Crystal, Symmetry, Case, experiment, Theory, Remark, Result
rhombohedral C₅Si₄Sn, R3m, -, -, HSEsol, -, calculated widest gap near the Fermi level 1.835 eV; calculated gap between filled and empty levels 1.835 eV
(112̄0)-oriented hexagonal C₂NbTa surface, P6̄m2, 3.7 Å film, -, revPBE, -, density of states within about 0.2 eV of the Fermi level 0.304 states/eV per atom
(112̄0)-oriented hexagonal AuGaHf surface, P6̄m2, 8.9 Å film, -, GGA-PBE, -, work function 4.56 eV
Ni2B, I4/mcm, "(100) surface, 4.9 Å film", -, WC, -, work function 4.45 eV
(101̄0)-oriented wurtzite gallium nitride surface, -, 8.3 Å film, "electron affinity 4.06 eV ((10-10) face, scanning tunnelling spectroscopy in vacuum)", GGA-PBEsol, -, electron affinity 4.10 eV
(101̄0)-oriented trigonal Co₂Rh surface, P3̄m1, 11.3 Å film, -, GGA-PBE, -, work function 4.63 eV
orthorhombic N₂OTi₂, Cmc2₁, "P-on-O substitution (P_{O}), 1 in 6", -, r²SCAN, -, calculated widest gap near the Fermi level 0.934 eV; calculated gap between filled and empty levels 0.934 eV
(0001)-oriented hexagonal GeSi surface, P6₃/mmc, "19.3 Å film, hydrogen-capped", "Si0.5Ge0.5 (alloy, amorphous): optical gap 1.43 eV (film, hydrogenated a-Si,Ge:H, about 50 at.% Ge, magnetron sputtered, Tauc plot)", HSE06@PBE, -, calculated band gap 1.39 eV
monoclinic CaCl₆Mg₂, C2/m, -, -, PET-OMat-S+D3(BJ) (machine-learned potential), -, formation energy -2.32 eV per atom
(100)-oriented orthorhombic Al₃B₂P₅ surface, Imm2, 7.2 Å film, -, GGA-PBEsol, doubtful: it includes the strain energy of another functional's geometry, surface energy 0.98 J/m²
monoclinic HfN₆Nb₅, C2/m, -, -, GGA-PBE, -, density of states within about 0.4 eV of the Fermi level 0.370 states/eV per atom
GaIn3O6, R3, "neutral F interstitial, 40-atom cell", -, GGA-PBEsol, -, largest shift of a host atom 0.185 Å
(100)-oriented tetragonal Al₄CuPt surface, I422, 12.3 Å film, -, MS2, -, work function 4.36 eV
(112̄0)-oriented rhombohedral bismuth surface, -, 6.9 Å film, "bulk Bi (R-3m): smallest direct gap 0.01 eV (0 K, L-point gap of a semimetal, indirect band overlap)", GGA-PBEsol, -, calculated smallest direct gap 0.357 eV
(001)-oriented tetragonal GeO₄Si surface, P4̄2₁m, 16.7 Å film, -, r²SCAN, doubtful: it includes the strain energy of another functional's geometry, surface energy 2.85 J/m²
tetragonal Ag₃Li, I4/mmm, -, -, PBE+D4, -, density of states within about 0.2 eV of the Fermi level 0.278 states/eV per atom; mean Fermi velocity 11.12 10⁵ m/s
orthorhombic Al₂Ti, Cmmm, -, volume 16.09 Å³/atom (diffraction), PET-OMAD-S (machine-learned potential), -, volume 15.6 Å³ per atom
rhombohedral AlN₅Sc₃Y, R3m, "C-on-N substitution (C_{N}) (site 1 of 5), 1 in 15", -, LDA, "doubtful: the moment doesn't fit the electron count, so bands are partly filled on this k-mesh", net spin moment of the cell 0.686 μB; largest spin moment on one atom 0.256 μB
monoclinic HfO₈SiSn₂, C2, -, -, MACE-MPA-0 (machine-learned potential), -, shear modulus (Hill average) 11.14 GPa; Young's modulus (Hill average) 28.01 GPa; highest zone-centre vibration of the computed cell 939.6 cm⁻¹; energy of mixing from HfSi3O8 and HfSn3O8 in the C2 structure 15.04 meV/atom
(010)-oriented α-GaHO₂ surface, Pnma, 4.5 Å film, "GaHO2 (Pnma): band gap 4.9 eV (nanostructure, UV-vis absorption)", HSE06@PBE, -, calculated smallest direct gap 4.639 eV
cubic MgO (magnesium oxide), Fm3̄m, "(110) slab, 11.9 Å film", "bulk MgO (magnesia, Fm-3m): band gap 7.8 eV", r2SCAN+rVV10, -, calculated band gap 2.66 eV
orthorhombic ZrNBr (zirconium nitride bromide), Pmmn, -, -, HSE06@PBE, -, calculated smallest direct gap 3.105 eV
brucite MgH2O2, P-3m1, "sheet, 2 layers", -, PBE+D3(BJ), -, calculated band gap 3.41 eV
tetragonal MoO₆RuSr₂, I4/m, -, -, GGA-PBE, -, lattice constant a 5.597 Å; lattice constant c 7.980 Å; density 6.221 g/cm³; mean distance to the nearest neighbour 2.093 Å; shortest distance between two atoms 1.947 Å
MgTe, P63mc, "(10-10) surface, 3.9 Å film", -, HSE06@PBE, -, ionization energy 6.32 eV
B2 MgSc, -, "neutral Mg on the Sc site (Mg_{Sc}), 32-atom cell, Mg-rich", -, r2SCAN+D3(BJ)-ATM, -, formation energy 0.06 eV
tetragonal Co₂B (dicobalt boride), I4/mcm, "Pd-on-Co substitution (Pd_{Co}), 6.25% Pd", -, GGA-PBEsol, doubtful, net spin moment of the cell 14.8 μB
orthorhombic AlCu₆Sn, Pmm2, "neutral vacant Al site (Va_{Al}), 32-atom cell", -, GGA-PBEsol, -, mean outward shift of the defect site's first shell of neighbours -0.012 Å; largest shift of a host atom 0.028 Å
(101)-oriented tetragonal Pb₂Rh surface, I4/mcm, 6.6 Å film, -, GGA-PBEsol, -, mean distance to the nearest neighbour 2.750 Å; distance between the film's outermost nuclei 5.008 Å; shortest distance between two atoms 2.686 Å
(100)-oriented monoclinic CN₅Ti₆ surface, C2/m, 13.6 Å film, -, GGA-PBE, -, surface energy 2.54 J/m²
cubic diamond (carbon), -, "(111) slab, 4.1 Å film, hydrogen-capped", -, r2SCAN+rVV10, -, electron affinity 0.77 eV
Pt₃S₄Se₂, -, sheet, -, GGA-PBE, doubtful: the cell and its end members may not have kept one structure, energy of mixing from PtSe2 and PtS2 as such sheets 4.183 meV/atom